Simulation summary

| compound | space group | system | theory | remark | result | observed |
|---|---|---|---|---|---|---|
| orthorhombic Ag₄Mn₂O₅ | Fddd | - | PBE+U | - | net magnetization 0.00 μ_B/atom | - |
| rhombohedral CdHgSTe | R3m | (0001)-plane biaxial strain: +3%, cell clamped out of plane | Stillinger-Weber (force field) | without LO-TO splitting | top zone-centre optical mode 305 1/cm | - |
| LiCuCl2 | R-3m | - | SevenNet-0 (machine-learned potential) | - | formation enthalpy -1.08 eV per atom | - |
| Sn2Ge5C | P3m1 | - | TPSS | - | DOS near EF (about ±0.2 eV) 0.280 states/eV per atom | - |
| rhombohedral ReSSe | R3m | - | LDA | - | mean atomic volume 17.9 Å³/atom | - |
| monoclinic Bi₄PO₄Cl | C2/m | - | GGA-PBE | - | formation enthalpy -0.90 eV per atom | - |
| zinc-blende ZnS | F-43m | +3% biaxial strain in the (001) plane | GGA-PBE | without LO-TO splitting | top zone-centre optical mode 252 1/cm | unstrained ZnS (F-43m): highest zone-centre phonon = 277.5 cm⁻¹ (16 K, Raman scattering) |
| Ga3AlSb3As | Amm2 | - | GGA-PBE | - | mean atomic volume 28.4 Å³/atom | - |
| HfTi2NbSi4 | Pmmm | +2.4% biaxial strain in the (001) plane, other dimensions held | GGA-PBE | - | DOS near EF (about ±0.2 eV) 0.610 states/eV per atom; E_strain 14.52 meV atom⁻¹; average in-plane normal stress (+ tensile, − compressive) 5.842 GPa | - |
| alpha-Li₂O | - | +1% isotropic strain within the (111) plane | GGA-PBE | without LO-TO splitting | top zone-centre optical mode 525 1/cm | unstrained Li2O (antifluorite, Fm-3m): highest zone-centre phonon = 520 cm⁻¹ (powder, Raman spectroscopy) |
| rocksalt InN | Fm3̄m | in the unit cell of HfN | PET-MAD-S 1.6 (machine-learned potential) | - | G_Hill 138.1 GPa; Hill-averaged Young's modulus 355.2 GPa; elastic stiffness constant C11 440.6 GPa; elastic stiffness constant C12 195.4 GPa; elastic stiffness constant C44 149.4 GPa; Poisson's ratio (Voigt–Reuss–Hill average) 0.286 | - |
| Mg5ZnO6 | C2/m | -3.6% uniaxial strain along [100] | LDA | - | hole effective mass (harmonic mean over directions) 1.786 mₑ; E_strain 11.40 meV atom⁻¹; σ (uniaxial, tension positive) -11.61 GPa | - |